DFT results

rocksalt HfC
functional: PBEsol
volume: 12 Å³/atom

C in Fd-3m, cubic, external pressure of 20 GPa
functional: PBEsol
remark: without LO-TO splitting
top optical phonon: 1364 cm-1
measured: C (diamond, Fd-3m) at ambient pressure: highest zone-centre phonon = 1332 cm⁻¹ (single crystal, T2g, Raman)

YPt<sub>2</sub>Sn in Fm-3m, cubic
functional: PET-OMAD-S (machine-learned potential)
volume: 19 Å³/atom

AlB2-type NbB2 in P6/mmm
functional: r²SCAN
phonon-limited resistivity at 300 K: 10 μΩ cm
measured: resistivity = 12 μΩ cm (C32, hexagonal)

B2 TaMo
functional: optB88-vdW
energy of formation: -0.2 eV/atom

bct In
functional: PW91
calculated band gap: 0.0 eV
measured: band gap = 0 eV (a metal, no gap)

InSbNAs in P3m1, trigonal
functional: LDA
energy of formation: 0.2 eV/atom

KLi3F4 in Pm-3m
functional: PBEsol
remark: doubtful: the cell and its end members may not have kept one structure
energy of mixing from LiF and KF in the Fm-3m structure: 298.7 meV/atom

wurtzite CdS, external pressure of 2 GPa
functional: TASK
calculated band gap: 2.8 eV
measured: CdS (greenockite, P63mc) at ambient pressure: band gap = 2.4 eV

δ′-NbN in P6<sub>3</sub>/mmc, hexagonal, (0001) biaxial strain, ε = -2%
functional: PBE
lowest optical phonon at the zone centre (negative if imaginary): 183.9 cm⁻¹

6H-SiC in P63mc
functional: PBEsol
lowest optical phonon at the zone centre (negative if imaginary): 139.7 cm⁻¹
mean lattice thermal conductivity at 300 K: 363.3 W/(m K)
lattice thermal conductivity across the c axis at 300 K: 413.8 W/(m K)
lattice thermal conductivity along the c axis at 300 K: 262.2 W/(m K)
mean lattice thermal conductivity at 300 K with a single isotope of each element: 409.7 W/(m K)
measured: thermal conductivity = 4.9 W/(cm K), or 490 W/(m K) (6H, 293 K, doping 1e17 cm-3), thermal conductivity = 490 W/(m K) (6H, single crystal, in the basal plane, 300 K, high purity), thermal conductivity = 273 W/(m K) (6H, single crystal, along c, 300 K, semi-insulating)

NiAl in R-3m, rhombohedral
functional: PBEsol
density: 6.064 g/cm³
mean distance to the nearest neighbour: 2.479 Å
mean distance from Ni to its 8 nearest neighbours: 2.479 Å
measured: NiAl (Pm-3m): density = 5850 kg/m³

zinc-blende AlAs in F-43m, -3% uniaxial strain along [111], other dimensions held
functional: PET-OMat-S (machine-learned potential)
energy relative to the unstrained cell: 9.163 meV/atom
uniaxial stress, positive in tension: -4.228 GPa

ordered Sc<sub>0.5</sub>Al<sub>0.5</sub>N in P4/mmm, tetragonal, uniaxial ε_[110] = +3.6%, ε<sub>⊥</sub> = 0
functional: WC
calculated band gap: 0.7 eV

BeTe in F-43m, at 4 GPa
functional: LDA
shear modulus (Hill average): 46.55 GPa
Young's modulus (Hill average): 117.0 GPa
elastic constant C11: 124.4 GPa
elastic constant C12: 57.99 GPa
elastic constant C44: 58.37 GPa
measured: BeTe (F-43m): C11 = 89 GPa (film, Raman frequencies of folded acoustic phonons)

rocksalt ScN in Fm-3m, cubic, +0.8% uniaxial deformation along [110]
functional: PET-MAD-S 1.6 (machine-learned potential)
volume: 11 Å³/atom
measured: unstrained ScN (Fm-3m): volume = 10.94 Å³/atom (diffraction)

GaAl2PAs2 in P3m1
functional: PBEsol
lowest optical phonon at the zone centre (negative if imaginary): 61.34 cm⁻¹
mean lattice thermal conductivity at 300 K: 30.84 W/(m K)
lattice thermal conductivity across the c axis at 300 K: 35.35 W/(m K)
lattice thermal conductivity along the c axis at 300 K: 21.81 W/(m K)
mean lattice thermal conductivity at 300 K with a single isotope of each element: 31.16 W/(m K)

rock-salt YS in Fm-3m
functional: PBE
elastic constant C44: 22.96 GPa
Poisson's ratio (Hill average): 0.300
longitudinal speed of sound in a polycrystal: 5.666 km/s
transverse speed of sound in a polycrystal: 3.028 km/s
elastic Debye temperature: 364.3 K
measured: C44 = 30 GPa, Poisson's ratio = 0.284 (NaCl type, polycrystal), longitudinal speed of sound = 5794 m/s, or 5.794 km/s (NaCl type, polycrystal), transverse speed of sound = 3181 m/s, or 3.181 km/s (NaCl type, polycrystal), Debye temperature = 370 K (from elastic constants, calculated from measured sound velocities, sound velocity)

ordered SrSe<sub>0.75</sub>S<sub>0.25</sub> in Pm-3m, cubic
functional: PET-OMAD-S (machine-learned potential)
transverse speed of sound in a polycrystal: 2.538 km/s
elastic Debye temperature: 273.1 K

TiVC<sub>2</sub> in P4/mmm, tetragonal
functional: PBEsol
density: 5.494 g/cm³
mean distance to the nearest neighbour: 2.094 Å
lattice constant a: 2.978 Å
lattice constant c: 4.188 Å
mean distance from the V site to its 6 nearest neighbours: 2.102 Å

altaite (PbTe)
functional: PBE
shear modulus (Hill average): 24.34 GPa
Young's modulus (Hill average): 60.39 GPa
elastic constant C11: 105.5 GPa
elastic constant C12: 5.44 GPa
elastic constant C44: 14.34 GPa
Poisson's ratio (Hill average): 0.240
measured: shear modulus = 22 GPa (cubic, polycrystal, 293 K), Young's modulus = 58 GPa, C11 = 107.5 GPa (single crystal), C12 = 7.64 GPa (single crystal, 303.2 K), C44 = 13.43 GPa (rock salt, 300 K), Poisson's ratio = 0.26

YScGaN3 in P3m1, -2.25% biaxial strain in the (0001) plane, other dimensions held
functional: PBE
calculated smallest direct gap: 1.674 eV

TaNbN in P3m1, trigonal
functional: AM05
density of states within about 0.2 eV of the Fermi level: 0.385 states/eV per atom
mean Fermi velocity: 6.400 10⁵ m/s

cubic BSb
functional: PET-OMat-S+D3(BJ) (machine-learned potential)
volume: 18 Å³/atom

LiGaGe in F-43m, cubic
functional: LDA
volume: 17 Å³/atom
measured: LiGaGe (P63mc): volume = 17.07 Å³/atom (diffraction)

AlB2-type YB2 in P6/mmm
functional: r²SCAN
lowest optical phonon at the zone centre (negative if imaginary): 351.7 cm⁻¹
resistivity from phonons at 300 K (in the basal plane): 14.17 μΩ cm
resistivity from phonons at 300 K (along c): 15.66 μΩ cm
electron-phonon coupling constant λ: 0.414
electrons' mean free path at 300 K: 9.725 nm
measured: resistivity = 39 μΩ cm (AlB2 type, single crystal, in the basal plane), resistivity = 39 μΩ cm (300 K)

Mo2AsSb in P-6m2
functional: PBEsol+SOC
density of states within about 0.2 eV of the Fermi level: 0.561 states/eV per atom
mean Fermi velocity: 4.713 10⁵ m/s

YP in Fm-3m
functional: PBEsol
remark: without LO-TO splitting
top optical phonon: 256 cm-1

BAl<sub>2</sub>P<sub>3</sub> in P3m1, trigonal
functional: PBEsol+D3(BJ)
volume: 17 Å³/atom

BeH<sub>2</sub> in P4<sub>2</sub>/mnm, tetragonal
functional: PBEsol
bulk modulus: 86 GPa

Hf2TiNbN4 in I-4m2
functional: PBE
density of states within about 0.2 eV of the Fermi level: 0.412 states/eV per atom

scheelite-type BaWO<sub>4</sub>
functional: LDA
volume: 16 Å³/atom